According to DFT-r2SCAN, the (101) face of tetragonal La₃Ge₆N₁₁ (space group P4bm) (remark: perhaps lowered by a distortion) has a specific surface energy of 1.69 J/m².
At the DFT-HSE06 level, tetragonal LaPaO₄ (space group P4/mmm) shows a computed VBM–CBM gap of 3.89 eV.
At the optB86b-vdW level, rhombohedral NbSi₂P₄ (space group R3m) shows an E_form of -0.34 eV/atom.
According to r2SCAN, from the Fermi surface, tetragonal Ba₂BiCdO₆ (space group I4/m) has a ⟨ωp⟩ of 2.52 eV.
According to r2SCAN+rVV10, the (211) face of orthorhombic (SF₃)(BF₄) (space group I222) has a specific surface energy of 0.06 J/m².
At the DFT-r2SCAN level, the (102) face of orthorhombic Li₂O (space group Pnma) shows a specific surface energy of 0.92 J/m².
At the DFT-r2SCAN level, tetragonal FePt₂Zn (space group P4/mmm) shows a volume per atom of 14.0 A^3/atom.
According to DFT-r2SCAN, orthorhombic LiAl₃SnSb₂ (space group Imm2) (temperature: 300, carriers: holes, doping: 19) has a μh (AMSET, 300 K, second-best axis) of 453 cm²/Vs, a relative contribution of polar optical phonons to hole scattering in the pure crystal at 300 K of 83 %, a Fröhlich scattering rate for holes in the pristine material at 300 K of 9.5 per ps, an AMSET carrier mobility at a p-type doping level of 10¹⁹ cm⁻³ and T = 300 K of 253 cm²/Vs, a p-type conductivity at p = 10¹⁹ cm⁻³ and 300 K (AMSET) of 406 S/cm and a p-type PF_max (AMSET, best axis, 300 K) of 28.3 μW/(cm K²).
At the isotropic Eliashberg theory in r2SCAN level, tetragonal Ti₄NbC₃N₂ (space group I4/mmm) shows a r2SCAN-based isotropic Migdal–Eliashberg critical temperature corrected for spin-orbit interaction where applicable of 7.9 K.
At the DFT-r2SCAN level, hexagonal NaHg₃ (space group P6₃/mmc) shows a magnetization M of 0.00 μB per atom.
According to DFT-r2SCAN, cubic Ni₁₂Cu₈Al₃B₆ (space group Fm-3m) has an elastic shear modulus of 74 GPa and a modulus of elasticity in tension of 198 GPa.
According to r2SCAN+rVV10, the (11-20) face of rhombohedral SnGe₇Te₈ (space group R3m) has a specific surface energy of 0.46 J/m².
At the DFT-r2SCAN level, the (102) face of tetragonal Fe₂NiPd (space group P4/mmm) shows a specific surface energy of 1.97 J/m².
At the strained cells' stresses (r2SCAN+rVV10) level, cubic Lu₄C₃ (space group I-43d) (temperature: 600, bands: hse06, carriers: electrons, doping: 19) shows a longitudinal modulus CL as entered in AMSET of 170 GPa.
Measurements on Cu2S (chalcocite, P21/c) find a formation enthalpy of -79.5 kJ/mol (298.15 K). According to DFT-HSE06, hexagonal Cu₂S (space group P6₃/mcm) has an E_form of -0.31 eV/atom.
At the DFT-r2SCAN level, orthorhombic CsTi₆Ge₆Te₆ (space group Fmmm) shows a ρ of 5.29 g/cm³, an energy relative to competing phases of 16 meV per atom, an atomization energy per atom of 4.15 eV/atom and an electronic density of states at the Fermi level N(EF) of 0.34 per eV per atom.
At the DFT-r2SCAN level, orthorhombic ZnGa₂SnP₄ (space group Pmn2₁) shows a bulk elastic modulus of 80 GPa.
At the r2SCAN+U level, Fe3Ge2O8 (space group Pnnm) shows a computed smallest direct gap of 1.41 eV.
According to r2SCAN with the coupling to phonons, Ti6Ru6AsP5 (space group P-62m) (spin-orbit: if heavy) has a Sommerfeld coefficient γ (r2SCAN, SOC-corrected where applicable) of 169.14 mJ/(mol K²).
According to DFT-r2SCAN, LiMg2GeP3 (space group Cc) has a magnetization M of 0.00 μB per atom.
At the r2SCAN+rVV10 level, monoclinic Ba₆IrO₂ (space group C2/c) shows a magnetization M of 0.07 μB per atom.
According to DD-r2SCANH with spin-orbit coupling, monoclinic Li₃Ag₅Si₄P₈ (space group P2) has an Eg^dir − Eg (DD-r2SCANH) of 0.00 eV.
At the DFT-r2SCAN level, cubic Hf₃WN₆ (space group Ia-3) shows a volume per atom of 12.2 A^3/atom.
According to DFT-PBEsol, hexagonal V₂BS (space group P6₃/mmc) has an elastic shear modulus of 144 GPa and a modulus of elasticity in tension of 350 GPa.
At the DFT-r2SCAN level, ScMg4Ag3In2 (space group P4/mmm) (remark: the magnetic order is undecided) shows a largest atomic magnetic moment of 0.40 μ_B, a magnetization of 0.00 T, a Fermi-level spin polarization magnitude of 0.00 % and an energy advantage of parallel spin alignment over the best alternative arrangement of -1 meV per magnetic atom.
According to DFT-r2SCAN, the (0001) face of hexagonal Cr₃Os₇C₂ (space group P-6m2) has a specific surface energy of 2.86 J/m².
As measured, InP (F-43m) has a volume of 25.27 Å³/atom (diffraction). According to DFT-r2SCAN, rock-salt InP has a volume per atom of 20.8 A^3/atom.
According to HSE06, on the structure from r2SCAN, cubic Gd₂Ti₂O₇ (space group Fd-3m) has an optical permittivity ε_opt of 4.99.
In the lab, SiO2 (amorphous) shows a mean surface energy of 0.26 J/m² (296 K, total surface energy, anhydrous, heat of solution). According to DFT-r2SCAN, the (001) surface of monoclinic tridymite (SiO2) (space group Cc) (remark: may be polar) has a specific surface energy of 1.94 J/m².
At the DFT-HSE06 level, ThMgAsN (space group R-3m) shows a computed VBM–CBM gap of 2.03 eV.
According to r2SCAN+rVV10, PbCdSiS4 (space group Ama2) has an E_form of -0.77 eV/atom.
At the DFT-r2SCAN level, rhombohedral ZnSi₈S (space group R3m) shows a magnetization M of 0.00 μB per atom.